crystal & space group & method & result & measured \\
\hline
ZrSiO₄ & Cmmm, No. 65 & r2SCAN meta-GGA & mass density 4.922 g/cm^3; mean nearest-neighbor separation 1.849 Å; lattice parameter a 6.356 Å; unit cell dimension b 6.557 Å; lattice constant c 2.968 Å; ⟨dNN⟩ (Zr site, 6-fold coordination) 2.076 Å & ZrSiO4 (phase not stated): density 4.6 g/cm³ (tetragonal) \\
Co₃Bi₂Te₂ & C2/m, No. 12 & DFT (PBE) & mass density 8.764 g/cm^3; mean nearest-neighbor separation 2.518 Å; lattice parameter a 11.01 Å; unit cell dimension b 8.280 Å; lattice constant c 8.943 Å; cell angle beta (conventional cell) 127.8 ° & - \\
β-brass (CuZn) & Pm-3m & DFT (PBEsol) & mass density 8.656 g/cm^3; mean nearest-neighbor separation 2.523 Å; lattice parameter a 2.914 Å; ⟨dNN⟩ (Cu site, 8-fold coordination) 2.523 Å & density 8.32 g/cm³ (zhanghengite, calculated from X-ray cell), a = 2.945 Å (CsCl type) \\
Ru₃Co₂Ni & Cmmm, No. 65 & DFT (PBEsol) & mass density 11.23 g/cm^3; mean nearest-neighbor separation 2.536 Å; lattice parameter a 3.626 Å; unit cell dimension b 10.89 Å; lattice constant c 3.593 Å; ⟨dNN⟩ (Ru site, 14-fold coordination) 2.705 Å & - \\
PbSiCSn & P3m1, No. 156 & DFT (PBEsol) & mass density 7.063 g/cm^3; mean nearest-neighbor separation 2.226 Å; lattice parameter a 3.418 Å; lattice constant c 8.503 Å; ⟨dNN⟩ (Pb site, 4-fold coordination) 3.265 Å & - \\
ordered ZnS₀.₅Te₀.₃₇₅Se₀.₁₂₅ & P3m1, No. 156 & DFT (PBE) & mass density 4.812 g/cm^3; mean nearest-neighbor separation 2.426 Å; lattice parameter a 8.145 Å; lattice constant c 6.685 Å; ⟨dNN⟩ (Zn site, 4-fold coordination) 2.503 Å & - \\
Ta₂GeC & P3m1, No. 156 & DFT-LDA & mass density 11.41 g/cm^3; mean nearest-neighbor separation 2.155 Å; lattice parameter a 3.156 Å; lattice constant c 7.534 Å; average distance from the Ta site to the atoms in its nearest-neighbour shell 1.998 Å & - \\
scheelite ZrGeO₄ & - & DFT (PBE) & mass density 5.863 g/cm^3; mean nearest-neighbor separation 1.855 Å; lattice parameter a 4.913 Å; lattice constant c 10.70 Å; ⟨dNN⟩ (Zr site, 8-fold coordination) 2.224 Å & a = 4.866, c = 10.55 Å \\
Ni₃P & Pm-3m, No. 221 & DFT (PBEsol) & mass density 8.371 g/cm^3; mean nearest-neighbor separation 2.440 Å; lattice parameter a 3.450 Å; ⟨dNN⟩ (P site, 12-fold coordination) 2.440 Å & Ni3P (Fe3P type, I-4): density 7.7 g/cm³ (298 K) \\
Ba₂Si₃ & Imm2, No. 44 & DFT (PBEsol) & mass density 4.033 g/cm^3; mean nearest-neighbor separation 2.744 Å; lattice parameter a 3.937 Å; unit cell dimension b 9.282 Å; lattice constant c 8.089 Å; average distance from the Si site to the atoms in its nearest-neighbour shell 2.350 Å & - \\
CuBO2 & P21/c & r2SCAN meta-GGA & mass density 3.959 g/cm^3; mean nearest-neighbor separation 1.489 Å; lattice parameter a 6.466 Å; unit cell dimension b 4.548 Å; lattice constant c 6.258 Å; cell angle beta (conventional cell) 104.1 ° & - \\
Sc2Sb2Te3 & R-3m & PBE+D3(BJ) & mass density 6.061 g/cm^3; mean nearest-neighbor separation 2.938 Å; lattice parameter a 3.825 Å; lattice constant c 46.47 Å; ⟨dNN⟩ (Sb site, 12-fold coordination) 3.515 Å & - \\
SnGe₂O₆ & C222, No. 21 & DFT (PBEsol) & mass density 3.628 g/cm^3; lattice parameter a 5.493 Å; unit cell dimension b 9.794 Å; lattice constant c 6.126 Å & - \\
Ba2TiSnO6 & P4mm & DFT-LDA & mass density 6.786 g/cm^3; mean nearest-neighbor separation 2.121 Å; lattice parameter a 5.673 Å; lattice constant c 4.085 Å; ⟨dNN⟩ (Ba site, 8-fold coordination) 2.833 Å & - \\
CsRbMgSe₂ & P-4m2, No. 115 & DFT (PBEsol) & mass density 3.852 g/cm^3; mean nearest-neighbor separation 3.007 Å; lattice parameter a 4.914 Å; lattice constant c 7.153 Å; ⟨dNN⟩ (Rb site, 8-fold coordination) 3.423 Å & - \\
HgAuAlO4 & R3m & DFT (PBEsol) & mass density 9.225 g/cm^3; mean nearest-neighbor separation 2.011 Å; lattice parameter a 3.335 Å; lattice constant c 27.38 Å; ⟨dNN⟩ (Hg site, 4-fold coordination) 2.251 Å & - \\
MoCu & P4/mmm, No. 123 & DFT (PBEsol) & mass density 9.927 g/cm^3; mean nearest-neighbor separation 2.562 Å; lattice parameter a 2.562 Å; lattice constant c 4.063 Å; ⟨dNN⟩ (Cu site, 14-fold coordination) 2.805 Å & - \\
SnC & P6₃mc, No. 186 & DFT (PBE) & mass density 6.599 g/cm^3; mean nearest-neighbor separation 2.202 Å; lattice parameter a 3.596 Å; lattice constant c 23.50 Å; ⟨dNN⟩ (Sn site, 4-fold coordination) 2.202 Å & - \\
Fe3PtNi2 & P4/mmm & DFT (PBE) & mass density 10.80 g/cm^3; mean nearest-neighbor separation 2.540 Å; lattice parameter a 2.614 Å; lattice constant c 10.80 Å; ⟨dNN⟩ (Ni site, 12-fold coordination) 2.555 Å & - \\
Zr₂SnC MAX phase & - & r2SCAN meta-GGA & mass density 7.187 g/cm^3; mean nearest-neighbor separation 2.512 Å; lattice parameter a 3.379 Å; lattice constant c 14.63 Å; ⟨dNN⟩ (Sn site, 12-fold coordination) 3.241 Å & density 7.2 g/cm³ (theoretical density from lattice parameters), a = 3.358, c = 14.57 Å (211 MAX phase) \\
NaV₂S₄ & P2/m, No. 10 & DFT (PBE) & mass density 3.150 g/cm^3; mean nearest-neighbor separation 2.443 Å; lattice parameter a 5.653 Å; unit cell dimension b 3.297 Å; lattice constant c 7.158 Å; cell angle beta (conventional cell) 90.25 ° & - \\
pyrite-type PtBi₂ & Pa-3, No. 205 & r2SCAN meta-GGA & mass density 13.12 g/cm^3; mean nearest-neighbor separation 2.799 Å; lattice parameter a 6.770 Å; ⟨dNN⟩ (Bi site, 4-fold coordination) 2.856 Å & density 13.526 g/cm³ (pyrite, 298 K), a = 6.683 Å (α, cubic, powder, X-ray diffraction) \\
WS3 & Cmcm & DFT (PBEsol) & mass density 4.527 g/cm^3; mean nearest-neighbor separation 2.203 Å; lattice parameter a 6.589 Å; unit cell dimension b 6.966 Å; lattice constant c 8.951 Å; average distance from the S site to the atoms in its nearest-neighbour shell 2.237 Å & - \\
YSc₃Al₂N₆ & P-3m1, No. 164 & r2SCAN meta-GGA & mass density 4.593 g/cm^3; mean nearest-neighbor separation 2.193 Å & - \\